With r2SCAN+rVV10, we obtain for BaGdCuSe3 (Cmcm) (at 300 K) a lattice thermal conductivity of 2.1 W/(m K), an isotopically pure lattice thermal conductivity of 2.1 W/(m K), a lattice thermal conductivity in 100 nm grains of 1.5 W/(m K), a lattice thermal diffusivity of 1.3 mm²/s, an isochoric heat capacity of 1.56 MJ/(m³ K) and a heat capacity weighted anharmonic linewidth percent of frequency of 2.5.
With r2SCAN, we obtain for monoclinic bismuth niobate (BiNbO₄) (C2/c, no. 15) a calculated least direct gap of 3.03 eV and a calculated band gap with spin-orbit coupling of 2.70 eV. As measured, BiNbO4 (phase not stated) has a band gap of 2.6 eV. As measured, BiNbO4 (P-1) has an optical gap of 3.36 eV (at an unstated temperature, by diffuse reflectance, on a polycrystal).
Calculations on wurtz-kesterite Ag₂CdSnS₄ with r2SCAN and r2SCAN+rVV10 yield an electronic permittivity of 6.60, an ionic permittivity of 2.70, a refractive index of 2.57, a birefringence of 0.041, a reflectance below the gap of 0.193 and an electronic polarisability of 30.1 Å³ per formula unit.
With r2SCAN+U, we obtain for sekaninaite (Fe₂Al₄Si₅O₁₈) a net magnetic moment of 0.0 μB per atom.
With r2SCAN+rVV10, we obtain for monoclinic La₂YScSe₆ (P2₁/c, no. 14) (at 600 K) a median free path (heat carriers) of 4.0 nm, a median speed (heat carriers) of 1.5 km/s and a median lifetime (heat carriers) of 2.6 ps.
With r2SCAN + SOC, we obtain for holes in Hf3GeO8 (I-42m) a highest power factor over relaxation time (300 K) of 20 ×10¹⁰ W/(m K² s), a highest power factor over relaxation time (600 K) of 39 ×10¹⁰ W/(m K² s) and a highest power factor over relaxation time (900 K) of 44 ×10¹⁰ W/(m K² s).
With r2SCAN+rVV10, we obtain for tetragonal magnesium indium telluride (MgIn₂Te₄) (I-4, no. 82) a rms displacement along one axis at 298 K (Mg) of 0.139 Å, a rms displacement along one axis at 298 K (In) of 0.132 Å and a rms displacement along one axis at 298 K (Te) of 0.128 Å.
Calculations on 3R-molybdenum sulfide selenide with r2SCAN+rVV10 yield a rms displacement at 298 K (Mo, c) of 0.079 Å, a rms displacement at 298 K (Mo, perpendicular to c) of 0.060 Å, a rms displacement at 298 K (Se, c) of 0.082 Å, a rms displacement at 298 K (Se, perpendicular to c) of 0.072 Å, a rms displacement at 298 K (S, c) of 0.083 Å and a rms displacement at 298 K (S, perpendicular to c) of 0.074 Å.
Calculations on electron carriers in orthorhombic NH₄LiBeF₄ (Pna2₁, no. 33) with HSE06 + SOC yield a Seebeck coefficient at 600 K (doping 1e+18 per cm³) of -527 μV/K, a Seebeck coefficient at 600 K (doping 1e+19 per cm³) of -331 μV/K and a Seebeck coefficient at 600 K (doping 1e+20 per cm³) of -150 μV/K.
Calculations on the Ga 2p XPS peak of cubic Ga₃AlSb₄ (P-43m, no. 215) (reference: gallium, in space group 64) with r2SCAN yield a binding energy from the valence band top of 1116.75 eV, a binding energy shift of 0.35 eV, an initial state part of the shift of -0.06 eV and a screening part of the shift of 0.40 eV.
Calculations on cubic CuAlCr₄Te₈ (F-43m, no. 216) (at 600 K) with r2SCAN+rVV10 yield a frequency below which heat is carried in 100 nm grains (50%) of 46 cm-1 and a frequency below which heat is carried in 100 nm grains (90%) of 89 cm-1.
Calculations on monoclinic KTlMn₂Cl₆ (C2/c, no. 15) with r2SCAN+U+rVV10 (remark: has imaginary modes; without LO-TO splitting) yield a highest zone-center phonon frequency of 319 cm⁻¹.
Calculations on monoclinic Sr₅CaSe₆ (C2/m, no. 12) with r2SCAN+rVV10 yield a highest phonon frequency of 220 cm-1, a highest longitudinal phonon frequency at gamma of 220 cm-1, a mean phonon frequency of 125 cm-1, a Debye temperature of the mean phonon frequency of 240 K, a widest phonon gap of 0 cm-1 and a zero point energy of 23.3 meV/atom.
Calculations on orthorhombic Cd₃Zn₂TeSe₄ (Imm2, no. 44) with r2SCAN and r2SCAN+rVV10 yield a largest Pockels coefficient of 4.07 pm/V, a largest n3r of 74.0 pm/V and a largest n3r over the permittivity along the field of 7.25 pm/V.
Calculations on orthorhombic TbWB₄ (Pbam, no. 55) with r2SCAN yield a mean on site force constant (Tb) of 212 N/m, a mean on site force constant (W) of 422 N/m and a mean on site force constant (B) of 252 N/m.
Calculations on orthorhombic KBaVO₄ (Pnma, no. 62) with r2SCAN (remark: has imaginary modes) yield a highest polar longitudinal frequency of 910 cm-1.
With r2SCAN, we obtain for Li3AuO3 (P42/mnm) a calculated band gap of 2.3 eV.
Calculations on monoclinic SnGe₂As₃ (C2/m, no. 12) with r2SCAN+rVV10 yield a mean phonon frequency of 164 cm-1, a Debye temperature of the mean phonon frequency of 315 K, a widest phonon gap of 12 cm-1, a zero point energy of 30.6 meV/atom and an isochoric specific heat at 298 K of 0.288 J/(g K).
With r2SCAN, we obtain for orthorhombic BaY₂ZnO₅ (Pnma, no. 62) a mean linear thermal expansion (1000 K) of 12.6 ppm/K and a mean linear thermal expansion (1300 K) of 12.7 ppm/K.
Calculations on Rh2S3 (Pbcn) with r2SCAN (remark: without LO-TO splitting) yield a highest zone-center phonon frequency of 434 cm⁻¹.
Calculations on rhombohedral cesium manganese chloride (CsMnCl₃) (R-3m, no. 166) with r2SCAN+U+rVV10 yield a percent change of axes for 1 percent of volume (a) of 0.37 and a percent change of axes for 1 percent of volume (c) of 0.26.
With r2SCAN + SOC, we obtain for monoclinic CdZn₂O₃ (Cc, no. 9) (remark: The undoped crystal's own electrons and holes change the coefficient by 10 μV/K or more up to 10¹⁸ per cm³ at 600 K and up to 10¹⁹ at 900 K, and the second set's often at heavier doping and lower temperature too. Those values, of which some even have their sign reversed, hang on the gap, and on giving electrons and holes the same relaxation time. r2SCAN usually makes a gap too narrow. HSE06 gives these bands a gap of 1.72 eV) a undoped conductivity over relaxation time (best conducting, 300 K) of 4.9e-05 ×10¹⁸ per Ω m s, a undoped conductivity over relaxation time (best conducting, 600 K) of 0.033 ×10¹⁸ per Ω m s, a undoped conductivity over relaxation time (best conducting, 900 K) of 0.36 ×10¹⁸ per Ω m s, a undoped conductivity over relaxation time (second, 300 K) of 4.7e-05 ×10¹⁸ per Ω m s, a undoped conductivity over relaxation time (second, 600 K) of 0.032 ×10¹⁸ per Ω m s and a undoped conductivity over relaxation time (second, 900 K) of 0.35 ×10¹⁸ per Ω m s.
With HSE06 + SOC, we obtain for electron carriers in CuAu-type InGaAs₂ a highest power factor over relaxation time (300 K) of 0.79 ×10¹⁰ W/(m K² s), a highest power factor over relaxation time (600 K) of 2.5 ×10¹⁰ W/(m K² s) and a highest power factor over relaxation time (900 K) of 7.5 ×10¹⁰ W/(m K² s).
With HSE06, we obtain for Ba5Ta2O9Cl2 (P63/mmc) an electronic permittivity of 3.12, a refractive index of 1.77, a birefringence of 0.051, a reflectance below the gap of 0.077 and an electronic polarisability of 38.1 Å³ per formula unit.
With r2SCAN + SOC, we obtain for electron carriers in trigonal Ag₃O (P-31m, no. 162) (remark: The undoped crystal's own electrons and holes change the coefficient by 10 μV/K or more up to 10²⁰ per cm³ at 300 K, up to 10²¹ at 600 K and up to 10²¹ at 900 K, and the second set's often at heavier doping and lower temperature too. Those values hang on the overlap, and on giving electrons and holes the same relaxation time. r2SCAN can close a real gap. HSE06 gives these bands no gap) a highest power factor over relaxation time (300 K) of 1.9 ×10¹⁰ W/(m K² s), a highest power factor over relaxation time (600 K) of 6.4 ×10¹⁰ W/(m K² s) and a highest power factor over relaxation time (900 K) of 12 ×10¹⁰ W/(m K² s).
Calculations on electrons in CuTaF6 (R-3) with HSE06 + SOC (remark: The electrons are so heavy that they may hop rather than move in bands, which the calculation assumes) yield a Seebeck coefficient at 300 K (doping 1e+18 per cm³) of -846 μV/K, a Seebeck coefficient at 300 K (doping 1e+19 per cm³) of -648 μV/K, a Seebeck coefficient at 300 K (doping 1e+20 per cm³) of -450 μV/K and a Seebeck coefficient at 300 K (doping 1e+21 per cm³) of -251 μV/K.
Calculations on CuPtTeO6 (C2/c) with r2SCAN yield a rms displacement along one axis at 298 K (Cu) of 0.084 Å, a rms displacement along one axis at 298 K (Pt) of 0.059 Å, a rms displacement along one axis at 298 K (Te) of 0.060 Å and a rms displacement along one axis at 298 K (O) of 0.079 Å.
Calculations on CaNb2O3(PO4)2 (C2/c) with r2SCAN yield a mean on site force constant (Ca) of 123 N/m, a mean on site force constant (Nb) of 513 N/m, a mean on site force constant (P) of 980 N/m and a mean on site force constant (O) of 311 N/m.
With r2SCAN+U, we obtain for rhombohedral MnTi₂GeO₆ (R3, no. 146) (at 300 K) a median speed (heat carriers along the best direction) of 2.4 km/s and a median lifetime (heat carriers along the best direction) of 1.9 ps.
Calculations on inverse spinel copper(II) gallate (Imma, no. 74) with r2SCAN and HSE06 yield an electronic permittivity of 3.98, an ionic permittivity of 6.38, a refractive index of 1.99, a birefringence of 0.077, a reflectance below the gap of 0.110 and an electronic polarisability of 8.50 Å³ per formula unit.
With r2SCAN, we obtain for orthorhombic Cu₂CdSiSe₂S₂ (Fmm2, no. 42) a powder d of 21.7 pm/V, a largest d with pump and harmonic polarised alike of 37.4 pm/V and a Miller ratio of 0.078 pm/V.
With r2SCAN+rVV10, we obtain for tetragonal MgCdSn₂P₄ (I-4, no. 82) a volume of 25 Å³ per atom.